Calculated properties

With PET-OMat-S+D3(BJ) (machine-learned potential), we obtain for NbAs [I41md] a volume per atom of 17.2 Å3/atom. Experiment gives it a volume of 17.39 Å³/atom (diffraction).
Calculations on Se2 Ti1 [#137] with DFT-PBEsol yield a volume per atom of 20.6 Å3/atom. When Se2 Ti1 (P-3m1) is measured, the volume is 21.60 Å³/atom (diffraction).
Calculations on 4H-SiC (+3% biaxial strain in the (0001) plane) with Vashishta (force field) yield a volume per atom of 10.7 Å3/atom. Measurements on unstrained SiC (27-layer polytype, R3m) find a volume of 10.34 Å³/atom (diffraction).
With PET-MAD-S 1.6+D3(BJ) (machine-learned potential), we obtain for Al1 B3 Ga2 N6 [#38] (at 6 GPa) a volume per atom of 10.3 Å3/atom.
With r²SCAN+D3(BJ), we obtain for F1 Li1 a volume per atom of 7.9 Å3/atom. In the lab, it shows a volume of 8.17 Å³/atom (diffraction).
With SevenNet-l3i5 (machine-learned potential), we obtain for Hf1 O8 Si2 Zr1 [#21] a volume per atom of 11.7 Å3/atom.
With DFT-r2SCAN, we obtain for ordered Cd0.5Zn0.5As2 [#22] a volume per atom of 23.4 Å3/atom.
With PBE+D3(BJ), we obtain for Se8 Sn3 Ta1 [#10] (+0.5% biaxial strain in the (010) plane) a volume per atom of 25.3 Å3/atom.
Calculations on Cr1 Mo1 S6 [#123] (at 4 GPa) with DFT-PBEsol yield a volume per atom of 22.4 Å3/atom.
With DFT-r2SCAN, we obtain for InCl [Cmcm] a volume per atom of 29.4 Å3/atom. In experiments on InCl (P213), the volume is 29.56 Å³/atom (diffraction).
Calculations on Li1 O4 V2 [#11] with MACE-MPA-0 (machine-learned potential) yield a volume per atom of 11.8 Å3/atom. Measurements on Li1 O4 V2 (Fd-3m) find a volume of 10.00 Å³/atom (295 K, diffraction).
Calculations on Pd2 Si1 [#194] (at 20 GPa) with PET-OMAD-S (machine-learned potential) yield a volume per atom of 12.7 Å3/atom. In experiments on Pd2 Si1 (P-62m) at ambient pressure, the volume is 13.94 Å³/atom (diffraction).
Calculations on O5 Ta2 [#65] (started as Cmmm) with DFT-r2SCAN yield a volume per atom of 13.8 Å3/atom. In the lab, O5 Ta2 (Pmmm) shows a volume of 12.73 Å³/atom (diffraction).
Calculations on Ba2 O9 Sr1 Ti3 [#35] (-1.2% biaxial strain in the (010) plane) with rigid-ion Morse (force field) (remark: doubtful) yield a volume per atom of 12.4 Å3/atom.
Calculations on γ-InSe with PBE+D3(BJ) yield a volume per atom of 29.3 Å3/atom.
With MS2, we obtain for ordered Hf0.5Zr0.5 [#187] a volume per atom of 22.3 Å3/atom.
With PBE+D3(BJ), we obtain for As1 Bi2 In2 Y1 [#187] a volume per atom of 36.7 Å3/atom.
Calculations on As2 Ta1 [#139] with PBE+D3(BJ) yield a volume per atom of 16.3 Å3/atom.
With PET-OMat-S (machine-learned potential), we obtain for O2 Sn1 [#15] a volume per atom of 16.7 Å3/atom. In experiments on O2 Sn1 (P42/mnm), the volume is 11.92 Å³/atom (diffraction).
Calculations on O6 Sn1 Sr2 Ta1 [#123] with DFT-PBE yield a volume per atom of 14.4 Å3/atom.
With DFT-PBE, we obtain for Al5 Cu1 Mo1 W1 [#123] (+0.8% biaxial strain in the (001) plane) a volume per atom of 14.9 Å3/atom.
With PET-MAD-S 1.6 (machine-learned potential), we obtain for baddeleyite-type TiO2 [#14] (+2% biaxial strain in the (100) plane) (remark: doubtful) a volume per atom of 10.5 Å3/atom. As measured, unstrained TiO2 (P21/c) has a volume of 8.68 Å³/atom (diffraction).
With SevenNet-0 (machine-learned potential), we obtain for Ga5 In5 La2 Ni1 [#119] a volume per atom of 23.8 Å3/atom.
Calculations on Al3 Ru1 Ti2 [#119] (-1.2% biaxial strain in the (001) plane) with DFT-PBE yield a volume per atom of 15.6 Å3/atom.
Calculations on ordered Hf0.75Ti0.25O2 [#71] (+0.75% biaxial strain in the (001) plane) with PET-OMAD-S (machine-learned potential) yield a volume per atom of 12.0 Å3/atom.
Calculations on ordered SnS0.5Se0.5 [#31] with rev-vdW-DF2 yield a volume per atom of 26.0 Å3/atom.
Calculations on TaOsAgZn [P4mm] (at 8 GPa) with DFT-PBEsol yield a volume per atom of 14.9 Å3/atom.
With RPBE, we obtain for C1 Ge2 Pb2 Sn1 [#119] a volume per atom of 29.0 Å3/atom.
Calculations on Ni3Ag2CuSn2 [Pm] (+0.5% biaxial strain in the (010) plane) with DFT-PBEsol yield a volume per atom of 14.5 Å3/atom.
With MACE-MPA-0 (machine-learned potential), we obtain for Hf2 K1 La1 O6 [#38] a volume per atom of 14.1 Å3/atom.
Calculations on Ag3 Sb1 Se3 [#161] with DFT-PBE yield a volume per atom of 25.9 Å3/atom.
Calculations on As2 Ga1 In3 P2 [#160] with DFT-r2SCAN yield a volume per atom of 25.7 Å3/atom.